DFT results

Calculations on CdZnGa$_{4}$O$_{8}$ [C2/m, monoclinic] ((001) plane strained biaxially by -0.5%) with PBE yield a CBM effective mass of 0.19 m₀.
Calculations on Cu$_{2}$GaAlO$_{4}$ [P-3m1, trigonal] with PBEsol yield a CBM effective mass of 0.54 m₀.
Calculations on Pb$_{7}$Bi$_{4}$Se$_{13}$ [C2/m, monoclinic] with PBEsol yield a CBM effective mass of 0.14 m₀.
Calculations on CsCu$_{2}$Cl$_{3}$ [Cmcm, orthorhombic] (under biaxial strain of +4.5% in the (001) plane, other dimensions fixed) with r²SCAN yield a CBM effective mass of 0.44 m₀.
With LAK, we obtain for La$_{2}$YAlO$_{6}$ [P4/mmm, tetragonal] a CBM effective mass of 0.63 m₀.
Calculations on BaLa$_{2}$ZrO$_{6}$ [P2$_{1}$/c, monoclinic] ([010] axis strained uniaxially by -2%) with PBEsol yield a CBM effective mass of 0.65 m₀.
Calculations on Mg$_{2}$CdZn$_{3}$O$_{6}$ [Cm, monoclinic] with revPBE yield a CBM effective mass of 0.22 m₀.
With SCAN, we obtain for TeSe$_{2}$ [P4$_{3}$2$_{1}$2, tetragonal] a CBM effective mass of 0.24 m₀.
With GFN1-xTB (tight binding), we obtain for W$_{2}$Mo$_{2}$S$_{7}$Se [P3m1, trigonal] ((0001) plane strained biaxially by -1.5%) a CBM effective mass of 1.20 m₀.
With PBEsol, we obtain for a sheet of ZnPbCl$_{6}$ a CBM effective mass of 1.43 m₀.
Calculations on Pb2PTaO6 [Amm2] with r²SCAN yield a CBM effective mass of 0.48 m₀.
With LDA, we obtain for Pb3CdS4 [R-3m] (+3% biaxial strain in the (0001) plane) (remark: doubtful: the gap is so narrow that the bands may be inverted) a CBM effective mass of 0.15 m₀.
Calculations on SnGe2Si3N8 [Pm] (at 10 GPa) with SCAN yield a CBM effective mass of 0.41 m₀.
With PBEsol, we obtain for Ba$_{2}$ZrSnO$_{6}$ [P4/mmm, tetragonal] a CBM effective mass of 0.31 m₀.
Calculations on CdP$_{2}$ (cadmium diphosphide) [I4$_{1}$22, tetragonal] (shear strain of +3% between the [110] and [001] directions) with GLLB-SC yield a CBM effective mass of 0.31 m₀.
With TPSS, we obtain for HgSO$_{4}$ (mercury(II) sulfate) [F-43m, cubic] (under 8 GPa) a CBM effective mass of 0.47 m₀.
With PBE, we obtain for In2GaAlS6 [R3] a CBM effective mass of 0.09 m₀.
With PBEsol, we obtain for Pb$_{2}$ZrTiO$_{6}$ (lead zirconate titanate 50/50) [Pmm2, orthorhombic] (remark: doubtful) a CBM effective mass of 1.00 m₀.
Calculations on SnSiO$_{4}$ [C2, monoclinic] (under 2 GPa) with PBE+D3(BJ) yield a CBM effective mass of 0.57 m₀.
Calculations on Al2InGaS6 [R3] with r²SCAN+rVV10 yield a CBM effective mass of 0.18 m₀.
Calculations on Hf$_{2}$GeSiO$_{8}$ [I-4m2, tetragonal] with PBEsol yield a CBM effective mass of 0.55 m₀.
With PBEsol, we obtain for SiSe2 [C2] (+1% biaxial strain in the (001) plane) a CBM effective mass of 0.48 m₀.
In experiments on unstrained InGaZnO4 (R-3m), the electron mass is 0.2 m_e (Seebeck coefficient against carrier density). With r²SCAN, we obtain for InGaZnO$_{4}$ (indium gallium zinc oxide) [R3m, rhombohedral] ([11-20] axis strained uniaxially by +1%) a CBM effective mass of 0.21 m₀.
Calculations on Li2TiTeO6 [R3] (on the lattice of Li2ZrTeO6) with r²SCAN yield a CBM effective mass of 0.90 m₀.